formula & space group & case & functional & remark & result & observed \\
\hline
Hf3Ta3C4 & P3m1 & - & DFT-r2SCAN & - & density of states within about 0.2 eV of the Fermi level 0.409 states/eV per atom & - \\
C₂SiZr & P6₃mc & +2% (0001) biaxial strain & DFT-PBEsol & - & volume 13.5 Å³ per atom & - \\
Al₂GaN₃ & Cm & - & PET-OMat-S (machine-learned potential) & - & volume 11.0 Å³ per atom & - \\
Al₈CuMo₂Ni & P4/mmm & -1.2% (100) biaxial strain & EAM (force field) & - & volume 20.0 Å³ per atom & - \\
AsBaNi₂P & P4mm & NM calculation & DFT-PBE & - & energy relative to the ferromagnetic start 5.47 meV per Ni atom & - \\
manganese telluride (MnTe) & P6₃/mmc & uniaxially strained by +2% along [11-20], zero transverse strain & MACE-MPA-0 (machine-learned potential) & not the ground state & energy relative to the unstrained cell 1.993 meV/atom; uniaxial stress, positive in tension 1.323 GPa & - \\
CCr₄SiV & Cmc2₁ & - & DFT-PBE & - & net moment 0.00 μB per atom & - \\
MoReS2Se2 & P-6m2 & +1.5% biaxial strain in the (0001) plane, other dimensions held & DFT (LDA) & - & density of states within about 0.2 eV of the Fermi level 0.599 states/eV per atom & - \\
Sb₆Se₅Te & P3m1 & - & rVV10 & doubtful: it includes the strain energy of another functional's geometry & energy of formation -0.17 eV per atom & - \\
GeOs & P2₁3 & +1.6% (111) biaxial strain, out-of-plane dimension fixed & GW (G0W0 from PBE) & doubtful: the step to a band edge, which was taken from another method's bands, may not hold here & theoretical smallest direct gap 0.658 eV & - \\
YGaO3 & R3c & - & PBE+U & - & theoretical band gap 3.41 eV & - \\
MoS₄W & P-6m2 & - & r2SCAN+D3(BJ) & - & lattice constant a 3.169 Å; lattice constant c 12.36 Å; density 6.304 g/cm³; mean distance to the nearest neighbour 2.403 Å & - \\
N₄Ta₃W₃ & P4mm & [001] axis strained uniaxially by +0.75% & optB88-vdW & - & density of states within about 0.2 eV of the Fermi level 0.287 states/eV per atom; energy relative to the unstrained cell 0.823 meV/atom; uniaxial stress, positive in tension 3.138 GPa & - \\
layered LCO & - & - & HSE03 & - & theoretical smallest direct gap 3.991 eV & - \\
Mn2CoPt & P4/mmm & - & DFT-PBEsol & - & lowest optical phonon at the zone centre (negative if imaginary) 149.7 cm⁻¹ & - \\
rhombohedral aluminum carbide & R-3m & -0.8% (0001) biaxial strain & PBE+D3 & - & hole mass (harmonic mean over directions) 0.796 m_e; energy relative to the unstrained cell 2.027 meV/atom; mean in-plane stress, positive in tension -3.638 GPa & - \\
HfSe₄Ti & P-3m1 & [11-20] axis strained uniaxially by +2% & rev-vdW-DF2 & - & density of states within about 0.2 eV of the Fermi level 0.214 states/eV per atom; energy relative to the unstrained cell 2.802 meV/atom; uniaxial stress, positive in tension 1.990 GPa & - \\
hcp cadmium & - & under 8 GPa & DFT-PBEsol & - & density of states within about 0.2 eV of the Fermi level 0.190 states/eV per atom; mean Fermi velocity 14.75 10⁵ m/s; Drude plasma energy (mean over directions) 8.214 eV; Drude plasma energy (in the basal plane) 7.550 eV; Drude plasma energy (along c) 9.403 eV; resistivity times mean free path, ρλ (mean over directions) 11.70 10⁻¹⁶ Ω m² & - \\
1T-platinum diselenide & P-3m1 & - & MACE-MPA-0 (machine-learned potential) & doubtful: it includes the strain energy of another functional's geometry & energy of formation -0.35 eV per atom & - \\
Co₃Fe₄Ni & Cmmm & - & MEAM (force field) & - & lowest optical phonon at the zone centre (negative if imaginary) 121.2 cm⁻¹ & - \\
Cd₄SSeTe₂ & P3m1 & - & DFT-r2SCAN & - & volume 31.1 Å³ per atom & - \\
CdPbS2 & P3m1 & - & PBE+D3(BJ) & - & volume 30.4 Å³ per atom & - \\
cubic barium chloride & - & - & r2SCAN+D3(BJ) & - & volume 32.5 Å³ per atom & volume = 32.95 Å³/atom (diffraction) \\
BiK₂S₆Ta & P4/mmm & - & DFT (LDA) & - & theoretical band gap 0.00 eV & - \\
Al₂AsSb & Cm & - & mBJ & - & hole mass (harmonic mean over directions) 0.276 m_e & - \\
Al₂LaO₆Y & R32 & uniaxially strained by +1% along [0001], zero transverse strain & RPBE & - & theoretical smallest direct gap 4.662 eV & - \\
CNNbTa & P3m1 & - & WC & - & density of states within about 0.2 eV of the Fermi level 0.519 states/eV per atom; mean Fermi velocity 3.670 10⁵ m/s & - \\
AlGa₃O₆ & Cm & - & DFT-PBEsol & - & volume 10.3 Å³ per atom & - \\
CuMo₉NiPt & P4mm & +0.8% (001) biaxial strain & DFT-PBE & - & density of states within about 0.4 eV of the Fermi level 0.765 states/eV per atom & - \\
CGe₃ & P3m1 & -0.8% (0001) biaxial strain & DFT-PBE & - & lattice constant a 3.611 Å; lattice constant c 6.189 Å; density 5.463 g/cm³; mean distance to the nearest neighbour 2.140 Å; shortest distance from Ge to its first shell of neighbours 2.019 Å; longest distance from Ge to its first shell of neighbours 2.484 Å & - \\
HgMgTe₃Zn & P3m1 & -3% (0001) biaxial strain & DFT-PBEsol & - & theoretical band gap 0.28 eV & - \\
magnesium metasilicate (MgSiO₃) & C2/m & - & r2SCAN+D3(BJ)-ATM & - & volume 9.9 Å³ per atom & MgSiO3 (Pbca): volume = 10.41 Å³/atom (diffraction) \\